Calculated properties

Q: What does MACE-MPA-0 (machine-learned potential) give for YNbO4 (yttrium niobate) (P2_1/c)?
A: The VRH shear modulus G is 77.11 GPa, the Hill-averaged Young's modulus is 200.8 GPa, the Poisson's ratio (Hill) is 0.302, the speed of sound (longitudinal, polycrystalline) is 7.378 km/s, the speed of sound (shear waves, polycrystal) is 3.930 km/s and the Debye temperature (elastic) is 547.3 K.

Q: What does MACE-MPA-0 (machine-learned potential) give for Hf2MnNi (P4/mmm)?
A: The VRH shear modulus G is 64.86 GPa, the Hill-averaged Young's modulus is 167.3 GPa, the second-order elastic constant C11 is 250.9 GPa, the second-order elastic constant C12 is 85.11 GPa, the second-order elastic constant C13 is 87.50 GPa and the second-order elastic constant C33 is 184.9 GPa.

Task: estimate the PET-MAD-S 1.6 (machine-learned potential) result for Ti2CSi (R-3m).
Answer: VRH shear modulus G 104.6 GPa, Hill-averaged Young's modulus 253.2 GPa, second-order elastic constant C11 271.8 GPa, second-order elastic constant C12 74.81 GPa, second-order elastic constant C13 77.23 GPa and second-order elastic constant C33 308.3 GPa

Task: estimate the PET-MAD-S 1.6 (machine-learned potential) result for VGaPb2O6 (P4/mmm).
Answer: VRH shear modulus G 93.67 GPa, Hill-averaged Young's modulus 237.6 GPa, second-order elastic constant C11 277.4 GPa, second-order elastic constant C12 125.6 GPa, second-order elastic constant C13 122.3 GPa and second-order elastic constant C33 245.9 GPa

Q: What does PET-OMat-S (machine-learned potential) give for Ni3Co3FeMn (P4mm)?
A: The VRH shear modulus G is 79.51 GPa, the Hill-averaged Young's modulus is 206.0 GPa, the second-order elastic constant C11 is 223.2 GPa, the second-order elastic constant C12 is 151.0 GPa, the second-order elastic constant C13 is 135.9 GPa and the second-order elastic constant C33 is 221.3 GPa.

Task: estimate the PET-MAD-S 1.6 (machine-learned potential) result for Li2AgSn (Fm-3m).
Answer: VRH shear modulus G 18.60 GPa, Hill-averaged Young's modulus 48.20 GPa, second-order elastic constant C11 44.70 GPa, second-order elastic constant C12 36.52 GPa, second-order elastic constant C44 44.31 GPa and Poisson's ratio (Hill) 0.295

Task: estimate the PBE result for In2GaAs3 (P3m1) (on the lattice of In2GaSb3).
Answer: VRH shear modulus G 19.46 GPa, Hill-averaged Young's modulus 40.09 GPa, second-order elastic constant C11 40.36 GPa, second-order elastic constant C12 2.56 GPa, second-order elastic constant C13 -0.94 GPa and second-order elastic constant C33 45.97 GPa

In the lab, Te (P3121) shows a shear modulus of 16 GPa (trigonal), a Young's modulus of 41 GPa, a C11 of 32.7 GPa (trigonal, single crystal, constant electric field), a C12 of 9 GPa (single crystal, 293 K, ultrasonic), a C13 of 25.7 GPa (single crystal) and a C33 of 72.2 GPa (trigonal, single crystal).
Q: What does PBEsol give for tellurium-I (remark: doubtful)?
A: The VRH shear modulus G is 24.04 GPa, the Hill-averaged Young's modulus is 59.24 GPa, the second-order elastic constant C11 is 54.49 GPa, the second-order elastic constant C12 is 12.90 GPa, the second-order elastic constant C13 is 33.92 GPa and the second-order elastic constant C33 is 90.10 GPa.

Task: estimate the PBEsol result for Al2NP (R3m).
Answer: VRH shear modulus G 53.83 GPa, Hill-averaged Young's modulus 139.3 GPa, second-order elastic constant C11 180.3 GPa, second-order elastic constant C12 63.34 GPa, second-order elastic constant C13 68.59 GPa and second-order elastic constant C33 272.0 GPa

Q: What does rigid-ion Morse (force field) give for Zr2GeO6 (P-3m1)?
A: The VRH shear modulus G is 116.1 GPa, the Hill-averaged Young's modulus is 307.3 GPa, the second-order elastic constant C11 is 416.1 GPa, the second-order elastic constant C12 is 196.9 GPa, the second-order elastic constant C13 is 239.3 GPa and the second-order elastic constant C33 is 431.8 GPa.

Q: What does LDA give for InBPAs (R3m)?
A: The VRH shear modulus G is 49.00 GPa, the Hill-averaged Young's modulus is 123.7 GPa, the second-order elastic constant C11 is 137.4 GPa, the second-order elastic constant C12 is 49.05 GPa, the second-order elastic constant C13 is 49.65 GPa and the second-order elastic constant C33 is 227.2 GPa.

Q: What does MACE-MPA-0+D3(BJ) (machine-learned potential) give for Ga4In3As3Sb4 (R3m)?
A: The VRH shear modulus G is 21.96 GPa, the Hill-averaged Young's modulus is 57.82 GPa, the second-order elastic constant C11 is 87.81 GPa, the second-order elastic constant C12 is 36.21 GPa, the second-order elastic constant C13 is 31.14 GPa and the second-order elastic constant C33 is 99.94 GPa.